Calculated properties

| Crystal | Symmetry | Theory | Remark | Result | observed |
|---|---|---|---|---|---|
| thortveitite (scandium disilicate) | - | r²SCAN | - | lowest zone-center optical phonon frequency (negative if imaginary) 139.3 1/cm; relative permittivity ε$_r$ (electronic contribution, averaged over directions) 3.335; static refractive index n(0) averaged over directions 1.826 | refractive index 1.756 (thortveitite, single crystal, at 589 nm, least principal value) |
| MgInAlTe4 | I-4 | r²SCAN | - | computed electronic band gap 1.93 eV | - |
| rhombohedral SnB$_2$TiS$_6$ | R-3, no. 148 | PET-OMat-S (machine-learned potential) | - | lowest zone-center optical phonon frequency (negative if imaginary) 37.29 1/cm | - |
| cubic KNa$_2$As | Fm-3m, no. 225 | TASK | - | average electron effective mass 0.22 m_e | - |
| tetragonal Sc$_4$Co | I4/m, no. 87 | BLYP | doubtful: it includes the strain energy of another functional's geometry | E$_{form}$ -0.19 eV per atom | - |
| tetragonal PbCdSe$_2$ | P4/nmm, no. 129 | HSE06 | - | E$_{form}$ -0.59 eV per atom | - |
| hexagonal MnTe$_2$ (manganese ditelluride) | P6$_3$/mmc, no. 194 | r2SCAN+rVV10+SOC | not the ground state | magnetic moment 1.07 Bohr magnetons per atom | - |
| LiNbSO6 | R3 | r²SCAN | - | ρ 4.427 g/cm³; average nearest-neighbor distance ⟨d$_{NN}$⟩ 1.718 Å; lattice parameter a 4.891 Å; c-axis length 12.38 Å; mean distance between the sulfur site and the 6 closest atoms 1.653 Å | - |
| tetragonal LiBS$_2$ (lithium metathioborate) | I-42d, no. 122 | vdW-DF2 | - | average electron effective mass 0.45 m_e | - |
| rhombohedral ordered Zn$_{0.5}$Hg$_{0.5}$SiO$_3$ | R3, no. 146 | r²SCAN | - | lowest zone-center optical phonon frequency (negative if imaginary) 74.07 1/cm | - |
| tetragonal Cd$_3$SnS$_4$ | I-42m, no. 121 | DD-RSH-CAM | - | computed electronic band gap 2.23 eV | - |
| monoclinic In$_2$AlGaN$_3$As | Cm, no. 8 | rMGGAC | - | DOS within ~0.2 eV of E$_F$ 0.109 states/eV per atom | - |
| trigonal BiTeF | P3m1, no. 156 | r2SCAN+D3(BJ) | - | E$_{form}$ -1.23 eV per atom | - |
| monoclinic SrN$_3$F | P2$_1$/m, no. 11 | PET-MAD-S 1.6+D3(BJ) (machine-learned potential) | - | lowest zone-center optical phonon frequency (negative if imaginary) 75.73 1/cm | - |
| CaSiN2 | I-42d | LDA | - | atomic volume 11.6 Å³/atom | CaSiN2 (Pbca): volume 12.11 Å³/atom (150 K, diffraction) |
| LiBaAs | P63/mmc | PBEsol | doubtful | average electron effective mass 0.37 m_e | - |